First-principles data

MnPS3 (C2/m); r2SCAN0; calculated VBM–CBM gap: 3.8 eV; vs lab value: band gap = 2.94 eV (layered MPS3 structure, 5 K, optical)